{"formula": "Mg1 Mn2 O6 Sn1", "sg": "R3", "xc": "PBEsol", "magnetic moment per atom [μB per atom]": 0.80}
{"formula": "Fe1 Re5", "sg": "Cmmm", "xc": "PBEsol", "remark": "doubtful: two programs disagree under PBEsol", "magnetic moment per atom [μB per atom]": 0.11}
{"formula": "Co1 Fe13 Ir2", "sg": "P4/mmm", "xc": "PBEsol", "magnetic moment per atom [μB per atom]": 2.19}
{"formula": "Ag2NiPbO4", "sg": "P2/m", "case": "on the lattice of Na2NiPbO4", "xc": "HSE06", "magnetic moment per atom [μB per atom]": 0.25}
{"formula": "Co5 Ni3", "sg": "Cmmm", "xc": "WC", "magnetic moment per atom [μB per atom]": 1.28}
{"formula": "UGe2 (uranium digermanide)", "sg": "Cmmm", "case": "biaxially strained by +1.5% in the (100) plane", "xc": "HSE06", "magnetic moment per atom [μB per atom]": 0.63, "experiment": "unstrained UGe2 (orthorhombic, ferromagnetic, Cmmm): saturation moment per atom 0.4667 μB"}
{"formula": "Co2 Ga1 Ni1", "sg": "P4/mmm", "xc": "WC", "magnetic moment per atom [μB per atom]": 0.74}
{"formula": "Al1 Cr2 O6 Y1", "sg": "R3", "case": "R3 ordering, 62% unlike pairs", "xc": "HSEsol", "remark": "not the ground state", "magnetic moment per atom [μB per atom]": 0.60}
{"formula": "Co4 Cu3", "sg": "I4/mmm", "case": "using the Co4Pd3 cell parameters", "xc": "PBEsol", "magnetic moment per atom [μB per atom]": 0.93}
{"formula": "orthorhombic MnCoSi", "case": "uniaxially strained by +2% along [010]", "xc": "r²SCAN", "magnetic moment per atom [μB per atom]": 1.33}
{"formula": "Co5 Mn4", "sg": "I4/mmm", "case": "uniaxially strained by +3.6% along [100]", "xc": "r²SCAN", "magnetic moment per atom [μB per atom]": 2.55}
{"formula": "Cu2 F6 Rh1", "sg": "R-3", "xc": "r2SCAN+D3(BJ)", "magnetic moment per atom [μB per atom]": 0.11}
{"formula": "Al3 Eu1 Mg1", "sg": "I-4m2", "xc": "HISS", "magnetic moment per atom [μB per atom]": 1.43}
{"formula": "CuZrF6 (copper(II) hexafluorozirconate)", "sg": "P-1", "xc": "PBEsol", "magnetic moment per atom [μB per atom]": 0.12}
{"formula": "bcc Fe", "sg": "Im-3m", "case": "-1.6% uniaxial strain along [111]", "xc": "LDA+SOC", "magnetic moment per atom [μB per atom]": 2.02, "experiment": "unstrained Fe (bcc, Im-3m): saturation moment per atom 2.2 μB"}
{"formula": "Fe1 Ni1 P1", "sg": "P-62m", "case": "using the FeNiAs cell parameters", "xc": "TPSS", "magnetic moment per atom [μB per atom]": 0.72}
{"formula": "SrIr2O6", "sg": "P-31m", "case": "+2.25% uniaxial strain along [0001]", "xc": "r²SCAN", "magnetic moment per atom [μB per atom]": 0.24}
{"formula": "Ir1 Ni7", "sg": "Fm-3m", "xc": "optB88-vdW", "magnetic moment per atom [μB per atom]": 0.49}
{"formula": "Co1 Sc1 Zn1 Zr1", "sg": "P4mm", "xc": "MS1", "magnetic moment per atom [μB per atom]": 0.20}
{"formula": "Co2 Mn1 Pb1", "sg": "Fm-3m", "xc": "r²SCAN", "magnetic moment per atom [μB per atom]": 1.39}
{"formula": "Bi1 Fe1 O6 Tl2", "sg": "R3", "xc": "r²SCAN", "remark": "not the ground state", "magnetic moment per atom [μB per atom]": 0.50}
{"formula": "C15 YCo2", "case": "biaxially strained by +0.8% in the (111) plane", "xc": "PBEsol", "magnetic moment per atom [μB per atom]": 0.57, "experiment": "unstrained YCo2 (amorphous): saturation moment per atom 1.07 μB (approximate, moment per Co atom)"}
{"formula": "Cr1 Ra1 S2", "sg": "P4/nmm", "case": "biaxially strained by +4.5% in the (001) plane", "xc": "TASK", "magnetic moment per atom [μB per atom]": 1.00}
{"formula": "Eu1 Ge3 Pt1", "sg": "I4mm", "case": "+1.5% [100]/[001] shear strain", "xc": "r²SCAN", "magnetic moment per atom [μB per atom]": 1.36, "experiment": "unstrained Eu1 Ge3 Pt1 (BaNiSn3-type tetragonal, I4mm): saturation moment per atom 1.3 μB (single crystal, in a saturating field, 1.85 K, magnetisation)"}